DFT results

compound & symmetry & theory & result & measured \\
\hline
PrNi & Cmcm & BEEF-vdW, with its ensemble's spread & enthalpy of formation -0.33 eV per atom & formation enthalpy = -56.19 kJ/mol, or -0.2912 eV/atom (powder, high-temperature direct synthesis calorimetry) \\
Pb4FeSb6S14 & P21/c & PBEsol & electronic part of the relative permittivity (ε$_{el}$) 20.4 & - \\